DFT results

[SOGGA11-X] MgZnSe2 (space group No. 160), (0001) in-plane biaxial strain of -1.5%: calculated band gap = 4.65 eV
[HSE06] VFe4AlGe2 (space group No. 166): calculated band gap = 1.21 eV
[HSE06] HfV2MoO6 (space group No. 146) (remark: doubtful: the run may have ended in a false, metastable or unconverged electronic or spin state): calculated band gap = 1.65 eV
[r2SCAN] Ti2Ta5Hf (space group No. 139): calculated band gap = 0.00 eV
[DD-RSH-CAM] anatase TiO2 (space group I41/amd): calculated band gap = 4.65 eV [measured: band gap 3.23 eV (anatase)]
[r2SCAN] Ge4As3PSe4 (space group No. 1): calculated band gap = 0.69 eV
[LAK] BiSI (space group P3m1): calculated band gap = 2.43 eV [measured: BiSI (Pnma): band gap 1.63 eV (band-edge photoluminescence peak at room temperature)]
[HSE06] LaTiNO2 (space group No. 24): calculated band gap = 2.32 eV
[rVV10] TiSnS3Se (space group Pm), at 4 GPa: calculated band gap = 0.00 eV
[HSE06] Mg2Cd3SSe4 (space group No. 160): calculated band gap = 2.03 eV
[HSE06+D3] 2H-tungsten diselenide (space group No. 194), [1-100]–[11-20] shear strain: +2.25%: calculated band gap = 1.52 eV [measured: WSe2 (P63/mmc): band gap 1.2 eV (n-type)]
[HSE06] CdMg3Se2STe (space group Cm): calculated band gap = 2.50 eV
[optB86b-vdW] Rb2AuCl (space group No. 63), under uniaxial strain of -1.2% in the [010] direction: calculated band gap = 0.57 eV
[M05-2X] MgHgSi2Sb4 (space group I-4): calculated band gap = 2.72 eV
[HSEsol] ZnCdTi4O10 (space group No. 38): calculated band gap = 4.72 eV
[HSE06] In2GaAs2Sb (space group No. 8): calculated band gap = 0.16 eV